Calculated properties

Compound & Symmetry & Theory & Shear modulus [GPa] & Young's modulus [GPa] & Poisson ratio & Density [g/cm³] & Hydrostatic bulk modulus [GPa] & Universal anisotropy index & experimental value \\
\hline
GdVO4 & I41/amd & DFT (r2SCAN) & 48.6 & 130 & 0.34 & 5.48 & 132 & 3.1 & density 5.48 g/cm³ (zircon, single crystal), bulk modulus 114.6 GPa (powder, ultrasonic measurements) \\
Sr2OsO5 & Pnma & DFT (r2SCAN) & 59.1 & 148 & 0.25 & 6.84 & 98.1 & 0.10 & - \\
TlSb3F18 & P-3 & r²SCAN+rVV10 & 10.6 & 27.4 & 0.29 & 4.78 & 21.3 & 0.80 & - \\
K2C4O2S2·2H2O & P2_1/c & r²SCAN+rVV10 & 8.8 & 22.6 & 0.29 & 1.92 & 17.4 & 0.89 & - \\
Ti2FeIr & P4/mmm & DFT (r2SCAN) & 87.7 & 227 & 0.30 & 10 & 186 & 0.03 & - \\
Sr2CuZnO2Se2 & P3m1 & DFT (r2SCAN) & 27.7 & 72.4 & 0.31 & 5.07 & 61.5 & 0.08 & - \\
Ta4ZnSi & P4/mcc & DFT (r2SCAN) & 130 & 325 & 0.25 & 13.9 & 213 & 0.13 & - \\
Ba2CuZrS5 & Cmc2_1 & r²SCAN+rVV10 & 22.3 & 58.1 & 0.30 & 4.48 & 48.1 & 1.4 & - \\